Computed values

Formula, Space group, System, Method, Remark, Result, measured
trigonal Te, -, (0001) plane strained biaxially by +1%, r2SCAN meta-GGA, without LO-TO splitting, maximum zone-center phonon frequency (no LO-TO splitting) 145 cm^-1, unstrained Te (P3221): highest zone-centre phonon 142 cm⁻¹ (Raman)
InAl₃N₄ (indium aluminum nitride), P3m1, under an applied pressure of 15 GPa, DFT (PBEsol), -, m_e* 0.31 m₀, -